Calculated properties

## tetragonal Cs2MoF5 (P4/mmm), +0.75% equibiaxial strain in (001)
GGA-PBEsol results
remark: not the ground state; without LO-TO splitting
top optical phonon: 499 cm⁻¹

## rhombohedral Zr2CrFe3 (R-3m)
GGA-PBEsol results
remark: not the ground state; without LO-TO splitting
top optical phonon: 323 cm⁻¹

## hexagonal BaPdO3 (P6322)
SevenNet-l3i5 (machine-learned potential) results
remark: without LO-TO splitting
top optical phonon: 552 cm⁻¹

## tetragonal Ti3Zn2Ga (P4/mmm), (001) plane strained biaxially by +1.5%, remaining dimensions unchanged
HISS results
remark: without LO-TO splitting
top optical phonon: 245 cm⁻¹

## orthorhombic ZrSi2 (Cmcm), -1% equibiaxial strain in (001)
PET-OMat-S (machine-learned potential) results
remark: without LO-TO splitting
top optical phonon: 425 cm⁻¹

## MgH4O2Cl2 (C2/m)
r²SCAN results
remark: without LO-TO splitting
top optical phonon: 3615 cm⁻¹

## orthorhombic La2PtCu (Amm2), (100) plane strained biaxially by -3.6%, remaining dimensions unchanged
r²SCAN results
remark: without LO-TO splitting
top optical phonon: 150 cm⁻¹

## PtGe3S4Se2Te2 (P1)
rVV10 results
remark: without LO-TO splitting
top optical phonon: 296 cm⁻¹

## LaPtSi (I41md), -1% biaxial strain in the (001) plane
HSE results
remark: without LO-TO splitting
top optical phonon: 330 cm⁻¹

## wurtzite InSb, shear strain of +5.4% between the [1-100] and [0001] directions
PET-OMat-S (machine-learned potential) results
remark: without LO-TO splitting
top optical phonon: 164 cm⁻¹
lab value: unstrained InSb (zinc blende, F-43m): highest zone-centre phonon = 180 cm⁻¹ (Raman spectroscopy)

## monoclinic SiGe9 (Cm)
MACE-MPA-0 (machine-learned potential) results
remark: without LO-TO splitting
top optical phonon: 345 cm⁻¹

## CuBiS2 (I-42d)
GGA-PBEsol results
remark: without LO-TO splitting
top optical phonon: 286 cm⁻¹

## tetragonal CdHg3Te4 (I-42m), shear strain of +6.75% between the [001] and [110] directions
optPBE-vdW results
remark: without LO-TO splitting
top optical phonon: 138 cm⁻¹

## orthorhombic ZrGeO4 (Cmmm)
rigid-ion Morse (force field) results
remark: without LO-TO splitting
top optical phonon: 956 cm⁻¹
lab value: ZrGeO4 (I41/a): highest zone-centre phonon = 802 cm⁻¹ (powder, Raman spectroscopy)

## cubic K3NbSe4 (I-43m)
r²SCAN results
remark: without LO-TO splitting
top optical phonon: 306 cm⁻¹

## monoclinic Ba2SrP2O6 (C2/m), in the Ba2SrB2O6 lattice
SevenNet-0 (machine-learned potential) results
remark: without LO-TO splitting
top optical phonon: 1017 cm⁻¹

## In3GaSe2S2 (R3m)
rVV10 results
remark: without LO-TO splitting
top optical phonon: 270 cm⁻¹

## orthorhombic In4S4TeSe (Imm2)
r²SCAN results
remark: without LO-TO splitting
top optical phonon: 345 cm⁻¹

## C40 TiSi2 (P6222)
LDA results
remark: without LO-TO splitting
top optical phonon: 395 cm⁻¹

## CrB-type CaSi (Cmcm)
GGA-PBEsol results
remark: without LO-TO splitting
top optical phonon: 382 cm⁻¹
lab value: CaSi (Cmcm): highest zone-centre phonon = 355.9 cm⁻¹ (film, micro-Raman at room temperature)

## rhombohedral KMg4Sb3 (R-3m)
WC results
remark: without LO-TO splitting
top optical phonon: 307 cm⁻¹

## CuAlSe2 (P42/m), +0.75% biaxial strain in the (001) plane
r²SCAN results
remark: without LO-TO splitting
top optical phonon: 435 cm⁻¹

## tetragonal Ga4InAs5 (I-4m2)
r²SCAN results
remark: without LO-TO splitting
top optical phonon: 274 cm⁻¹

## KSbTe2 (R3m)
GGA-PBEsol results
remark: without LO-TO splitting
top optical phonon: 158 cm⁻¹

## CsCl-type CsI (Pm-3m)
PET-OMAD-S (machine-learned potential) results
remark: without LO-TO splitting
top optical phonon: 54 cm⁻¹
lab value: highest zone-centre phonon = 63.7 cm⁻¹ (give or take 1.7)

## ZnHg4SSeTe3 (Cm)
PET-MAD-S 1.6+D3(BJ) (machine-learned potential) results
remark: without LO-TO splitting
top optical phonon: 243 cm⁻¹

## trigonal Sn3Ge4C (P3m1)
PET-OMAD-S (machine-learned potential) results
remark: without LO-TO splitting
top optical phonon: 574 cm⁻¹

## monoclinic BaSrGe4Sb4 (P2/m)
rVV10 results
remark: doubtful: differences from other cells or methods may come from unequal k-meshes, smearings or other settings; without LO-TO splitting
top optical phonon: 171 cm⁻¹

## rhombohedral KIBr2 (R-3m)
AM05 results
remark: without LO-TO splitting
top optical phonon: 171 cm⁻¹

## LaScP (I4/mmm)
vdW-DF-cx results
remark: without LO-TO splitting
top optical phonon: 272 cm⁻¹

## VSn (R-3m), on the lattice of SiSn
PET-OMat-S (machine-learned potential) results
remark: without LO-TO splitting
top optical phonon: 310 cm⁻¹

## monoclinic Sn2HfSiO8 (C2/m)
PET-MAD-S 1.6 (machine-learned potential) results
remark: without LO-TO splitting
top optical phonon: 809 cm⁻¹